FeI2, sheet / RPBE / electronic density of states near the Fermi level (within about 0.2 eV) 1.395 states/eV per atom / near-E_F spin polarization -100 % / largest atomic spin magnetic moment 3.314 μ_B
Mg3Mn20P6 in Fm-3m, no. 225 / PBE / volume per atom 12.2 Å^3/atom
B2 CoFe in Pm-3m / WC+SOC / electronic density of states near the Fermi level (within about 0.2 eV) 0.719 states/eV per atom / mean Fermi velocity ⟨v_F⟩ 3.691 10⁵ m/s / largest atomic spin magnetic moment 2.785 μ_B [measured: ordered moment = 2.9 μB (for Fe, ordered alloy, neutron diffraction and magnetometer)]
Ge4SeTe3 in C2/m / PBEsol / heat of formation -0.13 eV/atom
AlBNP in P3m1, no. 156, -3% biaxial strain parallel to (0001) / PBEsol / lattice parameter along the a axis 3.060 Å / c-axis lattice parameter 5.356 Å / density 3.164 g/cm3 / average nearest-neighbour interatomic distance 1.742 Å / minimum first-shell coordination distance d_min of B 1.587 Å / maximum first-shell B–neighbour separation r_max 1.587 Å
SiGe in P3m1, no. 156 / PBEsol / theoretical lowest direct band-gap energy E_dir 0.978 eV
vacancy-ordered double perovskite cesium tellurium chloride, under 2 GPa / PBEsol / theoretical energy gap 2.32 eV [measured: Cs2TeCl6 (Fm-3m) at ambient pressure: optical gap = 3.15 eV (powder, 300 K, UV-vis absorption)]
TiMoCo6 in P-6m2, no. 187 / MACE-MPA-0 (machine-learned potential) / volume per atom 11.6 Å^3/atom
BaCaF4 in R-3m, no. 166, +1.5% (11-20) biaxial strain, out-of-plane dimension fixed / MACE-MPA-0 (machine-learned potential) / strain energy 3.274 meV/atom / mean in-plane stress σ_∥ (positive = tensile) 1.944 GPa
LiLaZrTiO6 in P2/m, no. 10 / r²SCAN / electron effective mass m* 0.77 m_e
AgHg2GaS4 in Pmn21, no. 31 / r²SCAN / electron effective mass m* 0.09 m_e
InAlN2 in P3m1, no. 156, +1% axial strain in the [0001] direction / PET-OMat-S (machine-learned potential) / wavenumber of the lowest-lying optical phonon at the Brillouin zone centre (negative if imaginary) 146.7 cm-1
TiNbGe2Si2 in F222, +2% uniaxial strain along [010] / revPBE / electronic density of states near the Fermi level (within about 0.2 eV) 0.290 states/eV per atom
SiO2 (silica) in C2/c, no. 15 / PBE (remark: doubtful) / reciprocal of the direction-averaged inverse hole effective mass 2.605 m_e
Pt3Pd5 in Cmm2, no. 35 / EAM (force field) / modulus of rigidity (Hill average) 63.12 GPa / Young's modulus E in the Hill approximation 175.0 GPa
alpha-titanium / r2SCAN+rVV10 / electronic density of states near the Fermi level (within about 0.2 eV) 0.892 states/eV per atom / mean Fermi velocity ⟨v_F⟩ 3.186 10⁵ m/s
CoCuIn3 in P3m1, no. 156 / PET-OMat-S (machine-learned potential) (remark: without LO-TO splitting) / ω_max(Γ) 199 cm-1
Ca3PSb in Pmm2, no. 25 / r2SCAN+D3(BJ) / volume per atom 34.1 Å^3/atom
MgCdZn2O4 in P3m1, no. 156 / SevenNet-l3i5 (machine-learned potential) / wavenumber of the lowest-lying optical phonon at the Brillouin zone centre (negative if imaginary) 54.43 cm-1
Ta2Mo2O11 in R-3m, no. 166, +2.25% axial strain along [11-20] at fixed cross-section / LDA / electron effective mass m* 0.67 m_e
CdZnP4 in F222, no. 22 / vdW-DF-cx / electron effective mass m* 0.29 m_e
W3MoSe4Te3S in Pm, +1.12% shear strain between [100] and [010] / HSE06 / theoretical lowest direct band-gap energy E_dir 1.249 eV
TiSn3S4Te4 in R3m, no. 160, -1.6% biaxial strain parallel to (0001) / PBEsol / volume per atom 27.1 Å^3/atom
SnSiO4 in P-3m1, no. 164 / r²SCAN (remark: doubtful) / reciprocal of the direction-averaged inverse hole effective mass 2.329 m_e
TiNbGe4 in Amm2, no. 38 / PBE / heat of formation -0.30 eV/atom
Li2O (lithium oxide) in Fm-3m, no. 225, under 16 GPa / GW (G0W0@LDA) / theoretical energy gap 8.13 eV [measured: Li2O (Fm-3m) at ambient pressure: band gap = 8.0 eV]
AlB2-type zirconium diboride / r²SCAN / electronic density of states near the Fermi level (within about 0.2 eV) 0.095 states/eV per atom
YLuO3 in P21/m, no. 11 / r²SCAN / heat of formation -3.94 eV/atom
hcp La in P63/mmc, -0.8% biaxial strain in the (0001) plane / r²SCAN / volume per atom 37.6 Å^3/atom [measured: unstrained La (Fm-3m): volume = 37.30 Å³/atom (diffraction)]
Sn5Cd3O8 in Cm, on the lattice of Sn5Ge3O8 / r²SCAN / theoretical energy gap 0.00 eV
MgZnO2 in P-4m2, no. 115, [100], [001] shear strain component = +3.6% / LDA / strain energy 3.396 meV/atom / shear stress 2.640 GPa
GeCSi6 in Pm, no. 6, -3% biaxial strain parallel to (001) / PBE / electronic density of states near the Fermi level (within about 0.2 eV) 0.150 states/eV per atom / mean in-plane stress σ_∥ (positive = tensile) -6.250 GPa